First-principles data

Formula & Symmetry & System & Theory & Result & measured \\
\hline
BaSrAgAs & F-43m & - & HSE06 & optical transition energy (median) 1.367 eV & - \\
Ag$_{3}$Mn$_{3}$VS$_{8}$ & R$\bar{3}$m & - & HISS & calculated E$_{g}$ 0.00 eV & - \\
PbZnOTe & P63mc & - & GW (G₀W₀@PBEsol) & calculated minimum direct energy gap 2.405 eV & - \\
CuSnCl3 & Pm & - & PBEsol & G$_{H}$ 7.17 GPa; Young's modulus (Voigt–Reuss–Hill average) 18.33 GPa; Poisson's ratio from the Hill-averaged bulk and shear moduli 0.279; polycrystalline longitudinal sound velocity 2.543 km s⁻¹; aggregate shear-wave velocity V$_{S}$ 1.409 km s⁻¹ & - \\
LiTaSe$_{3}$ & Pnma & - & r²SCAN & calculated E$_{g}$ 0.20 eV & - \\
α-N & Pa$\bar{3}$ & started as Pa-3 & DSH & calculated E$_{g}$ 15.03 eV & N2 (Pa-3): optical gap = 8.5 eV (film, 6 K, VUV absorption) \\
Al$_{3}$B$_{2}$As$_{5}$ & I$\bar{4}$m2 & - & PBEsol & electron band mass 0.35 m0 & - \\
Ca$_{2}$ScAgS$_{4}$ & P2/m & - & MACE-MPA-0 (machine-learned potential) & G$_{H}$ 27.40 GPa; Young's modulus (Voigt–Reuss–Hill average) 71.50 GPa; Poisson's ratio from the Hill-averaged bulk and shear moduli 0.305; polycrystalline longitudinal sound velocity 5.266 km s⁻¹; aggregate shear-wave velocity V$_{S}$ 2.791 km s⁻¹; Debye temperature from elastic constants 334.9 K & - \\